Formula  Space group  Method  Atomic volume [A^3/atom]  measured
Ga2InK  Fm-3m  MACE-MPA-0 (machine-learned potential)  25.1  -
Si  -  GFN1-xTB (tight binding)  22.0  volume 20.02 Å³/atom (300 K, diffraction)
ordered Sn0.25Si0.75  P2/m  DFT (r2SCAN)  23.3  -
Ga3Os  P42/mnm  DFT-PBEsol  17.7  -
B1 AsLa  -  DFT (r2SCAN)  29.8  volume 29.09 Å³/atom (diffraction)
GeO8SiSn2  Immm  r2SCAN+rVV10  10.2  -
O4ScTa  C2/c  SevenNet-0 (machine-learned potential)  11.4  -
TiW3  Cmmm  EAM (force field)  16.3  -
ordered In0.2Ga0.8As  Imm2  DFT-PBE  24.9  -
HfTiN  Cmmm  DFT-PBEsol  13.5  -
AlAs3BIn  Imm2  DFT-PBEsol  21.1  -
AuCuSn2  P-3m1  PET-OMat-S (machine-learned potential)  21.6  -
Cd2HgS3  Cmc21  rev-vdW-DF2  26.3  -
C4HfSn3  P-43m  DFT-PBE  16.4  -
GeSc2SeTe3  Imm2  DFT (r2SCAN)  28.0  -
Sb2Se2Te  R-3m  PBE+D3(BJ)  27.7  Sb2Se2Te (R3m): volume 28.79 Å³/atom (diffraction)